Simulation summary

Within rev-vdW-DF2, Pt2TaS2Se4 [P3m1, trigonal] (uniaxial strain ε = +1% along [11-20]) is found to have a mean density of states in a window of roughly ±0.2 eV centred on EF of 0.293 states/eV per atom, a strain energy of 0.734 meV/atom and a longitudinal stress in uniaxial tension (+) or compression (−) of 1.093 GPa.
Sc2S2Se [R3m, rhombohedral] was studied in PET-OMAD-S+D3(BJ) (machine-learned potential), where its bulk modulus equals 48 GPa.
Sc2Sb2Se3Te3 [Pm] was studied in HSEsol, where its calculated Eg (direct) equals 0.730 eV.
Within EAM (force field), ordered Mo0.5W0.5Co2Ni [Cmmm, orthorhombic] (biaxially strained by -1.2% in the (010) plane) (remark: doubtful: it relaxed to a cell whose proportions differ from the given one's by over 8%) is found to have a volume of 12.0 Å³/atom.
Within r2SCAN-L, InBi (indium monobismuthide) [P4/nmm, tetragonal] (uniaxial strain ε = -1% along [110]) is found to have a longitudinal stress in uniaxial tension (+) or compression (−) of -0.334 GPa.
wurtzite-derived Mg2PN3 (biaxially strained by +1.2% in the (100) plane) was studied in r2SCAN, where its calculated Eg (direct) equals 5.024 eV.
Within LDA (VWN), 2H-molybdenum(IV) telluride (shear strain of +3% between the [11-20] and [0001] directions) is found to have a calculated band gap of 0.74 eV. Measurements on unstrained MoTe2 (2H, P63/mmc) find a band gap of 1.0 eV.
SnFe5 [P4/mmm, tetragonal] was studied in PET-OMat-S (machine-learned potential), where its C44 equals 76.40 GPa and its Poisson's ratio (Hill) equals 0.225.
Within rev-vdW-DF2, Li2Pb2STeF2 [P4mm, tetragonal] (lattice fixed to that of Ba2Li2STeF2) is found to have an optical transition energy (median) of 3.912 eV.
Within HSE06+D3(BJ), MoNbS4 [Pmmn] is found to have a mean density of states in a window of roughly ±0.4 eV centred on EF of 0.322 states/eV per atom.
ordered SrSe0.8Te0.2 [I4/m, tetragonal] was studied in r2SCAN, where its bulk modulus equals 42 GPa.
Within HSE06, AuScTe2 [R-3m, rhombohedral] is found to have an E_form of -0.71 eV per atom.
In3ScS6 [R-3, rhombohedral] (biaxially strained by +0.5% in the (10-10) plane) was studied in PBEsol, where its strain energy equals 0.348 meV/atom and its mean in-plane normal stress in the tension-positive convention equals 0.570 GPa.
Within HSE06, Hg6Sr2RaAs6 [P-31m, trigonal] (lattice fixed to that of RaSr2Cd6As6) is found to have a mean density of states in a window of roughly ±0.4 eV centred on EF of 0.064 states/eV per atom.
Within PBEsol, Ag5F4I [I4/m] (+2.25% biaxial strain in the (001) plane) is found to have a strain energy of 6.069 meV/atom and a mean in-plane normal stress in the tension-positive convention of 2.567 GPa.
BiSn4Ga2As [Aem2, orthorhombic] was studied in PBEsol, where its mean density of states in a window of roughly ±0.4 eV centred on EF equals 0.174 states/eV per atom.
SnS2 (stannic sulfide) [R-3m, rhombohedral] (under 4 GPa) was studied in RS-DDH (remark: doubtful: the k-mesh, or the interpolation on it, may be too coarse), where its calculated Eg (direct) equals 2.604 eV. In the lab, SnS2 (P-3m1) at ambient pressure shows a smallest direct gap of 2.88 eV (optical measurement).
Within rev-vdW-DF2, Bi2SbTe3 [P-3m1, trigonal] is found to have a volume of 34.0 Å³/atom.
ordered Sn0.5Ge0.5Se0.5Te0.5 [Pmmm, orthorhombic] was studied in r2SCAN, where its cell parameter a equals 6.008 Å, its unit-cell edge length b equals 6.014 Å, its lattice parameter c equals 6.018 Å, its calculated density equals 6.078 g/cc, its mean NN distance equals 3.004 Å and its distance from tin to the closest atom in its first coordination shell equals 3.004 Å.
AgHfSi2 [P4/nmm, tetragonal] (lattice fixed to that of HfCuSi2) was studied in MS0, where its calculated band gap equals 0.00 eV.
SnPdU [P6/mmm, hexagonal] was studied in PET-OMat-S (machine-learned potential), where its volume equals 20.9 Å³/atom.
GaCuMg4 [I422, tetragonal] was studied in LDA, where its mean density of states in a window of roughly ±0.2 eV centred on EF equals 0.363 states/eV per atom.
Within DSH, InPbCsCl6 [P312, trigonal] (biaxially strained by +1.5% in the (0001) plane) is found to have a calculated Eg (direct) of 6.702 eV.
ordered Rb0.5Cs0.5ScS2 [P-6m2, hexagonal] was studied in r2SCAN, where its E_form equals -1.99 eV per atom.